First-principles data

| formula | symmetry | case | method | result | measured |
|---|---|---|---|---|---|
| Al1 Ga2 N3 | P3m1 | - | HSE06@PBE | calculated E_g (direct) 3.763 eV | Al1 Ga2 N3 (alloy, P63mc): band gap = 4.09 eV (film, photoluminescence peak) |
| B2 In1 N4 Y1 | Cm | - | DFT-PBE | average volume per atom 13 Å³/atom | - |
| normal spinel zinc ferrite | - | - | DFT (r2SCAN) | max. atomic spin moment m_s 4.140 Bohr magnetons | ordered moment = 3 μB (single crystal, for Fe, 6 K, single-crystal neutron diffraction) |
| Co1 F2 O3 V1 | Cmcm | - | PBE+U | magnetization M 0.6 μB/atom | - |
| ordered In0.5Al0.5P0.75Sb0.25 | Cmm2 | - | DFT-PBE | E_form -0.3 eV/atom | - |
| ordered Sn0.5Si0.5C | P3m1 | -3% uniaxial strain along [0001] | DFT (r2SCAN) | calculated band gap E_g 1.0 eV | - |
| BeLaMn12 | Fm-3c | - | DFT-PBE | magnetization M 0.0 μB/atom | - |
| ordered Na0.6Li0.4F | R-3m | +3% uniaxial strain along [0001] | DFT-PBE | calculated band gap E_g 6.8 eV | - |